anti-Ruddlesden–Popper Ba4As2O (space group I4/mmm); DFT (LDA); volume: 31 Å³ per atom
ideal β-cristobalite GeO2 (space group Fd-3m), +2% biaxial strain in the (110) plane; PET-OMat-S (machine-learned potential); volume: 22 Å³ per atom; vs experiment: unstrained GeO2 (P42/mnm): volume = 9.23 Å³/atom (diffraction)
iridium phosphide IrP2 (space group #14); SevenNet-l3i5 (machine-learned potential); volume: 15 Å³ per atom
lanthanum vanadium boride LaVB2 (space group #62); DFT-PBE; volume: 16 Å³ per atom
Ni2Ba2OS2F2 (space group #139); PET-OMat-S (machine-learned potential); volume: 18 Å³ per atom
Mo2S3Se (space group #156), ε_[11-20] = +1%, uniaxial; GFN1-xTB (tight binding) (remark: doubtful: it relaxed to a cell whose proportions differ from the given one's by over 8%); volume: 19 Å³ per atom
Hf2TiVO8 (space group P2), +2.4% uniaxial strain along [010]; MACE-MPA-0 (machine-learned potential); volume: 13 Å³ per atom
lithium calcium nitride Li4CaN2 (space group #141), -1.2% isotropic strain within the (001) plane; DFT-PBEsol; volume: 12 Å³ per atom
Ba2SrTi3O9 (space group P-3m1); SevenNet-l3i5 (machine-learned potential); volume: 13 Å³ per atom
VNb3C2N2 (space group #8); DFT-PBEsol; volume: 10 Å³ per atom
anatase (TiO2), at 6 GPa; PET-OMAD-S (machine-learned potential); volume: 11 Å³ per atom; vs experiment: TiO2 (I41/amd) at ambient pressure: volume = 12.01 Å³/atom (diffraction)
zinc indium germanide ZnInGe (space group #216); DFT-PBE; volume: 23 Å³ per atom
AuSn2Sb2 (space group C222); DFT-PBEsol; volume: 25 Å³ per atom
GaAl3As2Sb2 (space group P3m1); DFT-PBEsol; volume: 26 Å³ per atom
CdI2-type MgI2 (space group P-3m1), +1% biaxial strain in the (0001) plane; DFT (LDA); volume: 32 Å³ per atom; vs experiment: unstrained MgI2 (P-3m1): volume = 34.18 Å³/atom (150 K, diffraction)
cobalt silver phosphide CoAgP4 (space group #14); vdW-DF-cx; volume: 15 Å³ per atom
SeO2 (space group Pmc21), +2% biaxial strain in the (001) plane; PBE+D3(BJ); volume: 15 Å³ per atom; vs experiment: unstrained SeO2 (P42/mbc): volume = 14.58 Å³/atom (139 K, diffraction)
low quartz (SiO2), ε_[0001] = -2%, uniaxial; non-SCC DFTB (tight binding); volume: 12 Å³ per atom; vs experiment: unstrained SiO2 (P3121): volume = 12.56 Å³/atom (diffraction)
gallium aluminum arsenide Ga5AlAs6 (space group #21), -2% isotropic strain within the (001) plane; MACE-MPA-0 (machine-learned potential); volume: 23 Å³ per atom
SrSc2HfO6 (space group R32); DFT-PBE; volume: 13 Å³ per atom
Cr2MoO9 (space group Cmmm); PW91; volume: 14 Å³ per atom
lanthanum gold silicide LaAu2Si2 (space group #139); PET-MAD-S 1.6 (machine-learned potential); volume: 19 Å³ per atom; vs experiment: volume = 19.15 Å³/atom (diffraction)
Li6CoCl8 (space group Fm-3m); DFT-PBE; volume: 18 Å³ per atom; vs experiment: volume = 17.99 Å³/atom (diffraction)
potassium cobalt nickel fluoride K4CoNi3F12 (space group #229); PBE+U; volume: 14 Å³ per atom
Hg2SeTe (space group P-4m2); DFT-PBE; volume: 34 Å³ per atom
Li-Mg-Pt compound LiMg2Pt (space group #225); PET-OMAD-S (machine-learned potential); volume: 16 Å³ per atom
tantalum titanium silicide TaTiSi2 (space group #65), -3% isotropic strain within the (001) plane; PET-OMat-S (machine-learned potential); volume: 15 Å³ per atom
WSiC2 (space group #8), -1.6% isotropic strain within the (001) plane; DFT-PBEsol; volume: 11 Å³ per atom
wurtzite CdTe (space group P63mc), +3% biaxial strain in the (0001) plane; DFT-PBE; volume: 38 Å³ per atom; vs experiment: unstrained CdTe (F-43m): volume = 34.01 Å³/atom (diffraction)
scandium gallium nitride ScGaN2 (space group #123), at 3 GPa; DFT-PBE; volume: 11 Å³ per atom
Hg2SSe (space group #156); DFT-r2SCAN; volume: 28 Å³ per atom
NaCl-type NaBr, at 3 GPa; DFT-r2SCAN; volume: 24 Å³ per atom; vs experiment: NaBr (Fm-3m) at ambient pressure: volume = 26.64 Å³/atom (diffraction)